We ran PBEsol on ordered InAl0.5Ga0.5O3 (Cm) (+1.5% biaxial strain in the (001) plane) and found that its volume is 12.4 Å^3/atom.

We ran PET-MAD-S 1.6 (machine-learned potential) on ordered Ge0.75Si0.25O2 (C2) and found that its volume is 14.6 Å^3/atom.

When beta-Sn (I41/amd) is calculated with GFN1-xTB (tight binding), the volume is 22.2 Å^3/atom. In the lab, it shows a volume of 27.06 Å³/atom (298 K, diffraction).

We ran r²SCAN on Sr2PbTiO6 (Fm-3m) and found that its volume is 13.5 Å^3/atom.

When NaRb3H4 (Pmmm) is calculated with r²SCAN, the volume is 23.8 Å^3/atom.

We ran PET-OMat-S+D3(BJ) (machine-learned potential) on ordered Hf0.75Zr0.25S2 (C2/m) and found that its volume is 21.6 Å^3/atom.

When zinc-blende AlSb (+2% biaxial strain in the (001) plane) is calculated with PET-MAD-S 1.6 (machine-learned potential), the volume is 30.1 Å^3/atom. When unstrained AlSb (F-43m) is measured, the volume is 28.86 Å³/atom (diffraction).

We ran PET-MAD-S 1.6 (machine-learned potential) on MgAg2 (Fd-3m) and found that its volume is 19.4 Å^3/atom.

When GeSb2Se4 (R-3m) is calculated with rev-vdW-DF2, the volume is 24.5 Å^3/atom.

We ran PBE+D3(BJ) on Ag2CuBr3 (P-3m1) and found that its volume is 22.0 Å^3/atom.

When MnRhIn2 (Fm-3m) (at 3 GPa) is calculated with PBE, the volume is 17.0 Å^3/atom.

We ran PBE on CoFe (P-6m2) (remark: not the ground state) and found that its volume is 11.3 Å^3/atom. As measured, CoFe (Pm-3m) has a volume of 11.66 Å³/atom (diffraction).

When B2 PdAl is calculated with PBEsol, the volume is 14.2 Å^3/atom.

We ran rigid-ion Morse (force field) on Sn2SiGeO8 (Immm) and found that its volume is 10.4 Å^3/atom.

When HfSi3O8 (C2) is calculated with PBEsol, the volume is 17.7 Å^3/atom.

When ordered Sn0.25Ge0.125Si0.625 (Cm) is calculated with GFN1-xTB (tight binding), the volume is 24.3 Å^3/atom.

We ran PET-OMat-S (machine-learned potential) on KEuPd5Cu5 (Cmm2) and found that its volume is 17.4 Å^3/atom.

We ran PET-OMat-S (machine-learned potential) on ZrTiCr2Fe2 (Amm2) (-2% biaxial strain in the (010) plane) and found that its volume is 13.4 Å^3/atom.

When NbMoS4 (P-6m2) is calculated with PBE+D3(BJ), the volume is 17.9 Å^3/atom.

We ran BKS (force field) on β-quartz SiO2 (-2.4% biaxial strain in the (0001) plane) and found that its volume is 13.6 Å^3/atom. In the lab, unstrained SiO2 (P6222) shows a volume of 13.23 Å³/atom (diffraction).

When FeSi-type RuSi (+3% uniaxial strain along [111]) is calculated with PBEsol, the volume is 13.1 Å^3/atom.

We ran PBEsol on MgZn2O3 (P3m1) and found that its volume is 11.9 Å^3/atom.

When D023 ZrAl3 (at 2.5 GPa) is calculated with r²SCAN, the volume is 16.8 Å^3/atom. In experiments on ZrAl3 (I4/mmm) at ambient pressure, the volume is 17.28 Å³/atom (diffraction).

When MgAl2S2Se2 (R-3m) (-0.8% biaxial strain in the (0001) plane) is calculated with MACE-MPA-0+D3(BJ) (machine-learned potential), the volume is 21.9 Å^3/atom.